Calculated properties

According to DFT-r2SCAN, AlAs has an E_form of -0.64 eV/atom. In the lab, it shows a formation enthalpy of -28 kcal/mol.
According to WC, BaSrTi2O6 in P4mm has an E_form of -3.37 eV/atom.
At the DFT-PBE level, Ba3SnTi2O9 in P4/mmm (+0.8% uniaxial strain along [001]) shows a calculated lowest direct band-gap energy E_dir of 1.953 eV.
According to DFT-PBEsol, tapiolite FeTa2O6 (ferromagnetic (001) planes stacked antiferromagnetically) has a maximum local spin moment of 3.479 μB and an E − E_FM (reference started ferromagnetic) of 16.77 meV per Fe atom. In the lab, FeTa2O6 (P42/mnm) shows an ordered moment of 4.08 μB (for Fe).
At the DFT-PBE level, GeZrO4 in P-4m2 (at 4 GPa) shows a calculated band gap of 1.10 eV.
At the DFT-PBEsol level, Rb2MnTe2 in Ibam, no. 72 (P = 4 GPa) (remark: doubtful) shows an average electron effective mass of 4.32 m_0.
At the DFT-PBE level, AuCuIn in Cmcm (+1% biaxial strain in the (001) plane) shows a maximum distance from Cu to its first-shell neighbors of 2.840 angstrom and a strain perpendicular to the (001) plane of -1.079 %.
According to RPBE, Ca3CTe in Pm-3m, no. 221 (uniaxially strained by -1.5% along [001]) has a minimum optical phonon frequency ω_min at the Γ point (imaginary modes negative) of 50.90 1/cm.
At the DFT (LDA) level, MoSSe in P-6m2, no. 187 (uniaxially strained by -1.5% along [11-20]) shows a cell volume per atom of 18.1 Å3/atom.
At the DFT-PBE level, LuCoNi4Pb in Pnma, no. 62 shows a lattice parameter a of 8.025 angstrom, a length of lattice vector b of 4.872 angstrom and a c of 10.38 angstrom.
According to DFT-PBEsol, WCr3O8 in Cmmm, no. 65 (ε_biax = +0.8% in the (001) plane) has a maximum distance from Cr to its first-shell neighbors of 1.975 angstrom and a strain perpendicular to the (001) plane of -0.596 %.
At the MACE-MPA-0 (machine-learned potential) level, Pb2SeTe in P-4m2 (remark: without LO-TO splitting) shows an ω_max(Γ) of 117 1/cm.
At the DFT (LDA) level, Sr3Ga2O5Cl2 in I4/mmm, no. 139 (lattice parameters set to Ca3Ga2O5Cl2 values) shows an average electron effective mass of 0.53 m_0.
At the DFT-PBEsol level, ordered K0.5Na0.5I in R-3m, no. 166 (ε_biax = -3% in the (0001) plane) shows an E(ε) − E(0) of 4.962 meV atom⁻¹ and an average in-plane normal stress (+ tensile, − compressive) of -0.675 GPa.
According to WC, Rb2CaH4 in I4/mmm, no. 139 (ε_biax = -1% in the (110) plane) has a minimum optical phonon frequency ω_min at the Γ point (imaginary modes negative) of 59.12 1/cm.
According to PET-OMat-S+D3(BJ) (machine-learned potential), CuTaS3 in Pnma, no. 62 has a cell volume per atom of 18.9 Å3/atom. As measured, it has a volume of 19.80 Å³/atom (diffraction).
At the DFT-r2SCAN level, cubic K3Sb in Fm-3m (at 2 GPa) shows an average electron effective mass of 0.19 m_0.
According to DFT-r2SCAN, MgCdZnO3 in Cm, no. 8 has a lattice parameter a of 12.34 angstrom, a length of lattice vector b of 3.341 angstrom, a c of 7.998 angstrom, a theoretical density of 5.215 g cm⁻³, a mean nearest-neighbor separation of 2.001 angstrom and a conventional unit cell angle β of 105.0 deg.
At the HSEsol level, H4MnO2Cl2 in C2/m shows a maximum local spin moment of 4.582 μB.
At the PET-OMat-S+D3(BJ) (machine-learned potential) level, BaSr2PAs in P4mm, no. 99 shows an E_form of -0.87 eV/atom.
According to DFT-PBEsol, SnSeN2S in I-4m2, no. 119 (uniaxially strained by -1% along [110]) has a cell volume per atom of 15.4 Å3/atom.
At the DFT-r2SCAN level, Y3CF5 in P-62m (at 2 GPa) shows a relative volume change of -2.694 %.
At the DFT-PBE level, Rb2PtC2 in P-3m1 (remark: doubtful) shows a reciprocal of the direction-averaged inverse hole effective mass of 0.493 m_0.
According to DFT (LDA), Cd2ZnS3 in I-4m2, no. 119 (+3% [100] uniaxial strain, lateral dimensions fixed) has a reciprocal of the direction-averaged inverse hole effective mass of 0.312 m_0, an E(ε) − E(0) of 7.197 meV atom⁻¹ and a longitudinal stress in uniaxial tension (+) or compression (−) of 3.444 GPa.
At the PET-MAD-S 1.6 (machine-learned potential) level, GeTaCSn in P3m1, no. 156 shows a cell volume per atom of 18.9 Å3/atom.
At the MACE-MPA-0 (machine-learned potential) level, NaLiBi2O6 in R3 shows a cell volume per atom of 13.1 Å3/atom.
According to optB88-vdW, TiAsCl in P3m1, no. 156 (+3% biaxial strain parallel to (0001), zero out-of-plane strain) has an E(ε) − E(0) of 14.13 meV atom⁻¹ and an average in-plane normal stress (+ tensile, − compressive) of 3.217 GPa.
At the DFT-PBEsol level, bcc Ba shows a K_0 of 9 GPa. Experimentally, it has a bulk modulus of 10 GPa.
According to DFT-PBE, α-cristobalite SiO2 in P41212, no. 92 (uniaxially strained by -1.5% along [001]) has a calculated lowest direct band-gap energy E_dir of 5.513 eV. When unstrained SiO2 (P42/mnm) is measured, the optical gap is 8.75 eV (single crystal, 290 K, optical absorption threshold).
At the DFT-PBEsol level, GeSi3 in P3m1 (+0.8% uniaxial strain along [0001]) shows a minimum optical phonon frequency ω_min at the Γ point (imaginary modes negative) of 83.52 1/cm.
According to PBE+D3(BJ), AuSbS2 in P4mm, no. 99 (+2.4% [110] uniaxial strain, lateral dimensions fixed) (remark: doubtful) has an E(ε) − E(0) of 5.993 meV atom⁻¹.
According to PET-OMat-S (machine-learned potential), HfTi4C2N3 in R3m, no. 160 (ε_biax = -0.5% in the (0001) plane) has a cell volume per atom of 10.3 Å3/atom.